Computed values

antifluorite Rb2O (No. 225)
functional: PET-OMat (a learned potential that was trained on PBE), at its own relaxed structure and not DFT's
atomic volume: 27 Å³/atom
experiment: volume = 25.52 Å³/atom (diffraction)

Cd1 Cs1 Se3 Y1 (No. 63)
functional: PBE
calculated energy gap: 2.1 eV
experiment: optical gap = 2.54 eV (for light along the 11.1 Å axis, at an unstated temperature, by optical absorption, on a single crystal)

cubic VN
functional: rev-vdW-DF2
V spin moment: 0.00 μB

wittichenite (BiCu3S3)
functional: LDA
remark: it relaxed far from the starting structure
cell length a: 6.206 angstrom
b lattice parameter: 7.352 angstrom
cell parameter along the c axis: 10.406 angstrom
experiment: a = 6.716, b = 7.723, c = 10.395 Å (diffraction, on the paper's own axes)

Re3B (Cmcm)
functional: revPBE+D3
formation energy per atom: -0.3 eV/atom

Lu5 Si3 (No. 193)
functional: vdW-DF-cx
cell length a: 8.149 angstrom
cell parameter along the c axis: 6.062 angstrom
experiment: a = 8.241 Å (Mn5Si3 type)

tetragonal YPO4
functional: HSE06+D3
remark: the highest polar mode's
TO phonon frequency at Γ: 1090 cm^-1

Fe1 Ge3 K2 Se8 (No. 4)
functional: HSE06
calculated smallest valence-to-conduction band separation at the same k-point: 2.33 eV
experiment: band gap = 1.95 eV (monoclinic)

rock-salt AgBr (No. 225)
functional: r2SCAN
TO phonon frequency at Γ: 82.5 cm^-1
experiment: zone-centre TO phonon = 79.6 cm⁻¹ (table mostly at 300 K)

Al1 C3 Ta4 (No. 194)
functional: HSEsol
aggregate shear modulus: 172 GPa
effective isotropic Young modulus Y: 423 GPa
orientation-averaged Poisson's ratio: 0.232
C11: 496 GPa
C12: 169 GPa
C13: 159 GPa
experiment: shear modulus = 132 GPa (β, 413 MAX phase), Young's modulus = 324 GPa, Poisson's ratio = 0.23 (β)

Ga1 Li1 Se2 (No. 33)
functional: r²SCANh
atomic volume: 23 Å³/atom
experiment: volume = 22.98 Å³/atom (diffraction)

spinel-type K2Hg(CN)4
functional: LDA
compression modulus: 21 GPa